First-principles data

D022 Al3Nb; PBEsol; D(E) averaged from about 0.2 eV below to about 0.2 eV above EF 0.133 states/eV per atom; direction-averaged ωp 1.640 eV; ħω_p,ab 1.586 eV; intraband plasma energy for polarisation parallel to the c axis 1.743 eV; orientationally averaged ρλ figure of merit 73.72 10⁻¹⁶ Ω m²; basal-plane ρλ 79.00 10⁻¹⁶ Ω m²
IrSe2 [P42/mnm]; PBE; D(E) averaged from about 0.2 eV below to about 0.2 eV above EF 1.143 states/eV per atom
AuGa2 [Fm-3m], at 10 GPa; r2SCAN; D(E) averaged from about 0.2 eV below to about 0.2 eV above EF 0.276 states/eV per atom; average Fermi velocity 11.78 10⁵ m/s; direction-averaged ωp 8.167 eV; orientationally averaged ρλ figure of merit 9.924 10⁻¹⁶ Ω m²
AlCo2Nb [P4/mmm], on the lattice of NbRu2Al; PBEsol; D(E) averaged from about 0.2 eV below to about 0.2 eV above EF 0.636 states/eV per atom; average Fermi velocity 2.616 10⁵ m/s; spin polarization near the Fermi level 62.12 %; largest on-site spin moment 1.021 μ_B; vs experiment: unstrained AlCo2Nb (Fm-3m): ordered moment = 0.67 μB (for Co)